- Sr2PH (space group Fm-3m): r2SCAN+rVV10 volume 22.9 Å³ per atom
- sodium beryllium antimonide NaBeSb (space group P6₃/mmc): r2SCAN+rVV10 volume 22.7 Å³ per atom [experimental value: volume 23.10 Å³/atom (diffraction)]
- lithium titanium nitride LiTiN₃ (space group C2/m): r2SCAN+D4 volume 9.5 Å³ per atom
- Y₂O₂Se (space group P3̄m1): r²SCAN volume 17.3 Å³ per atom
- scandium niobium phosphide ScNbP₂ (space group P6₃/mmc): r²SCAN volume 17.2 Å³ per atom
- Cs3PdF5 (space group P4/mmm): r2SCAN+rVV10 volume 24.5 Å³ per atom
- K3Pt2H8 (space group P4/mmm): r2SCAN+rVV10 volume 15.3 Å³ per atom
- BaGaSiH (space group P3m1): HSE volume 20.7 Å³ per atom [experimental value: volume 21.11 Å³/atom (diffraction)]
- Sc₂NaBF₂ (space group P3̄m1): r²SCAN volume 13.9 Å³ per atom
- sodium calcium arsenide NaCaAs (space group P4/nmm): rev-vdW-DF2 volume 24.4 Å³ per atom
- LiSbO₃ (space group R3c): r2SCAN+rVV10 volume 10.1 Å³ per atom [experimental value: LiSbO3 (Pnna): volume 10.78 Å³/atom (diffraction)]
- cochromite (Cr₂CoO₄): r2SCAN+U volume 10.4 Å³ per atom [experimental value: volume 10.34 Å³/atom (diffraction)]